Computed values

crystal	symmetry	case	theory	remark	result	observed
AgInClBr	Amm2	-1.5% uniaxial strain along [100], other dimensions held	rev-vdW-DF2	doubtful	hole mass (harmonic mean over directions) 0.797 m_e	-
W2Se3S	-	isolated sheet, +2% biaxial strain in its plane	HSE06@PBE	-	computed band gap 1.82 eV	-
orthorhombic CuAgCr2Ti2S8	Imm2, No. 44	+2% uniaxial strain along [100]	r²SCAN	-	longest distance from Ag to its first shell of neighbours 2.426 Å; mean transverse strain -0.610 %	-
rh-In2O3	-	-	PBE	without LO-TO splitting	top optical phonon 566 cm⁻¹	highest zone-centre phonon 590 cm⁻¹ (the highest Raman-active mode, of Eg symmetry, at room temperature, by Raman scattering, on a powder)
PTeAsSe2	-	isolated sheet	PBE	doubtful	electron affinity 4.62 eV	-
CaMgW2S8	I-4	-	PBEsol	-	mean electron mass 0.68 electron masses	-
CdZn2SSe2	P3m1	-	PBEsol	doubtful	mean electronic relative permittivity 7.131	-
orthorhombic MgHgZnTe3	Imm2, No. 44	-	LAK	doubtful: it includes the strain energy of another functional's geometry	energy of formation -0.49 eV per atom	-
monoclinic SnWSe4	P2/m, No. 10	at 4 GPa	TPSS	-	computed band gap 0.00 eV	-
orthorhombic MgFeO2	Pmmm, No. 47	-	PBE	-	density 4.739 g/cm³; mean distance to the nearest neighbour 2.137 Å; lattice constant a 2.975 Å; lattice constant b 3.091 Å; lattice constant c 4.274 Å; mean distance from the Mg site to its 6 nearest neighbours 2.142 Å	-
MoReS4	-	isolated sheet	r²SCAN	-	density of states within about 0.2 eV of the Fermi level 0.529 states/eV per atom	-
In2GaP3	P3m1	+1.5% uniaxial strain along [0001], other dimensions held	LDA	-	hole mass (harmonic mean over directions) 0.119 m_e	-
hcp Ni	P63/mmc	-	rSCAN	-	net moment 0.67 μB per atom	Ni (Fm-3m): saturation moment per atom 0.6 μB (bulk value)
monoclinic SnSi3O8	P2/m, No. 10	-0.8% biaxial strain in the (001) plane	PBEsol	-	computed band gap 3.07 eV	-
monoclinic Ta5Nb	P2/m, No. 10	-2.4% uniaxial strain along [001]	PBEsol	-	density of states at the Fermi level 1.316 states/eV per atom; energy relative to the unstrained cell 6.472 meV/atom; uniaxial stress, positive in tension -4.341 GPa	-
TaWMo4P6	Pmm2	-	PBEsol	-	energy of formation -0.75 eV per atom	-